MVS predicts that MgSnF6 in P-31c (remark: doubtful) has a harmonic mean of the directional hole effective masses of 5.979 m_e.
vdW-DF2 predicts that MgMnCu4Zn2 in P4/mmm has a net magnetization of 0.00 μB/atom.
PBEsol predicts that Ru6PtNi2 in P-3m1 (on the lattice of Fe6PtNi2) has a density of states within about 0.2 eV of the Fermi energy of 1.120 states/eV per atom.
Stillinger-Weber (force field) predicts that ordered HgS0.25Se0.5Te0.25 in R3m (+0.75% biaxial strain in the (10-10) plane) has an E_strained − E_unstrained of 0.730 meV per atom and an average in-plane stress (σxx + σyy)/2 (tensile > 0) of 0.544 GPa.
HSE06+D3 gives CS2 in Pbcn (at 2 GPa) a theoretical energy gap of 3.35 eV.
r²SCAN+D3(BJ) gives N in P42/mnm (remark: doubtful: two programs disagree under rev-vdW-DF2) a volume per atom of 19.1 Å³/atom.
PBEsol gives ordered Ti0.5Zr0.5N in C2/m (+1.6% uniaxial strain along [010]) a density of states within about 0.4 eV of the Fermi energy of 0.387 states/eV per atom, an E_strained − E_unstrained of 3.117 meV per atom and a uniaxial stress (tension positive) of 5.937 GPa.
r²SCAN+D3(BJ) predicts that Cd5Pb2S6Se in R3m has a theoretical energy gap of 1.30 eV.
HSE06 gives Sc5Ta4S in I4/mmm (remark: doubtful) a density of states within about 0.2 eV of the Fermi energy of 0.582 states/eV per atom.
PET-OMat-S+D3(BJ) (machine-learned potential) gives beta-TeO2 (+0.8% uniaxial strain along [001]) a volume per atom of 15.2 Å³/atom. In the lab, unstrained TeO2 (Pbca) shows a volume of 15.36 Å³/atom (diffraction).
LDA gives Al4CO4 in Cmc2_1 (+1.5% uniaxial strain along [001], other dimensions held) a theoretical energy gap of 3.67 eV.
PBEsol predicts that Fr2KGaCl6 in Fm-3m (remark: without LO-TO splitting) has a highest-frequency Γ mode without LO–TO splitting of 290 cm⁻¹.
AM05 gives Zr4Ti4CdAg3 in I4mm (on the lattice of Zr4Ti4CuAg3) a theoretical energy gap of 0.00 eV.
PET-OMat-S (machine-learned potential) gives TaNb2Ni2Al7 in Cm a lowest ω_opt(Γ) (< 0 if imaginary) of 99.03 cm⁻¹.
PET-OMat-S (machine-learned potential) predicts that rutile MoO2 has a volume per atom of 12.0 Å³/atom. Experimentally, it has a volume of 11.02 Å³/atom (diffraction).
HSE06 predicts that Ge2SiN4 in I-42d (+2% uniaxial strain along [001]) has a volume per atom of 10.7 Å³/atom.
DD-RSH-CAM gives C13H6F4O4S in P2_12_12_1 a theoretical energy gap of 5.44 eV.
TASK predicts that CaLa2Ni4Ga2 in C2/m (+1.5% shear strain between [001] and [010]) has a density of states within about 0.2 eV of the Fermi energy of 0.561 states/eV per atom.
optPBE-vdW gives ScMnGe in P-62m a net magnetization of 0.71 μB/atom.
r2SCAN gives Zr4CoNi in I422 a length of lattice vector a of 6.384 Å, a c of 5.366 Å, a mass density of 7.326 g/cm^3 and a mean nearest-neighbor separation of 2.714 Å.
HSE06 predicts that In2Ga3P4As in Cm (at 4 GPa) has a volume per atom of 21.8 Å³/atom.
LDA gives Ti2VSi3 in Amm2 (+1% biaxial strain in the (010) plane) a volume per atom of 13.5 Å³/atom.
MGGAC gives Ba4Sr3MgGe4 in Pm an effective mass of electrons of 0.29 m_e.
HSE12s+SOC predicts that PtPd2Au in P4/mmm (+3% biaxial strain in the (001) plane, other dimensions held) has a density of states within about 0.2 eV of the Fermi energy of 0.894 states/eV per atom, a ⟨vF⟩ of 3.560 10⁵ m/s, an E_strained − E_unstrained of 30.38 meV per atom and an average in-plane stress (σxx + σyy)/2 (tensile > 0) of 9.505 GPa.